First-principles data

Within MACE-MPA-0 (machine-learned potential), Ni$_{3}$Ru$_{4}$ in I4/mmm, tetragonal is found to have a lowest zone-center optical phonon frequency (negative if imaginary) of 75.49 1/cm.

Within DFT-LDA, Se$_{2}$S in C2, monoclinic ((001) plane strained biaxially by -1%) is found to have a total energy per atom referenced to zero strain of 0.752 meV per atom and an average in-plane normal stress (+ tensile, − compressive) of -0.408 GPa.

Within DFT-LDA, Ta$_{2}$NbN$_{3}$ in Ima2, orthorhombic is found to have a N(E) within ~0.4 eV of E$_{F}$ of 0.115 states/eV per atom.

Mo$_{3}$WS$_{8}$ in Imm2, orthorhombic ([100] axis strained uniaxially by +0.5%) was studied in PBE+D3(BJ), where its directionally averaged hole effective mass (harmonic mean) equals 0.688 mₑ, its total energy per atom referenced to zero strain equals 0.261 meV per atom and its uniaxial stress (tension positive) equals 1.096 GPa.

Within DFT (PBE), WSe$_{3}$ (tungsten triselenide) in P-42$_{1}$m, tetragonal is found to have a theoretical lowest direct bandgap of 0.783 eV.

As measured, Ni (Fm-3m) has a volume of 10.94 Å³/atom (diffraction). Ni in Fm-3m was studied in DFT (PBE), where its V/N equals 11 Å³/atom.

HfMoN2 in P-6m2 (at 10 GPa) was studied in rev-vdW-DF2, where its V/N equals 11 Å³/atom.

Mn$_{2}$FeSb in F-43m, cubic was studied in DFT (PBEsol) (remark: doubtful), where its magnetic moment per atom equals 0.8 μB/atom.